formula, symmetry, system, method, result, experiment
ZrGeO4, I41/a, -, r2SCAN+D3, incompressibility 232 GPa, bulk modulus = 238 GPa (high-pressure angle-dispersive powder X-ray diffraction)
Ga2Sn2S5, No. 33, -, PBE0, cell volume per atom 24 Å3/atom, volume = 23.33 Å³/atom (diffraction)
orthorhombic perovskite SrHfO3, No. 62, using the r²SCAN-relaxed structure, B3LYP, calculated energy band gap 6.2 eV, "SrHfO3 (Pnma): band gap = 6.1 eV (film, spectroscopic ellipsometry)"
CsCl-type CsBr, -, lattice parameters and atomic positions from r2SCAN+rVV10, "r2SCAN+rVV10 with independent particles and HSE06's gap, at 589 nm", n 1.78; Δn 0.000, "refractive index = 1.663 (cubic, single crystal, at 10000 nm, 298 K)"
Tl2O, No. 166, -, vdW-DF-cx, lattice constant a 3.519 Å; c lattice constant 37.755 Å, "a = 3.516, c = 37.84 Å (anti-CdI2 polytype, rhombohedral)"
lacunar spinel GaV4Se8, F-43m, -, HSE, calculated minimum direct energy gap 0.93 eV, "band gap = 0.17 eV (cubic lacunar spinel, single crystal, 300 K, infrared reflectivity)"
Cr2GeC MAX phase, -, -, PBE+D3, lattice constant a 2.914 Å; c lattice constant 11.901 Å, "a = 2.95, c = 12.08 Å (MAX phase)"
AgAlTe2, I-42d, -, r²SCAN, lattice constant a 6.378 Å; c lattice constant 12.084 Å, "a = 6.309, c = 11.85 Å (chalcopyrite, 298 K)"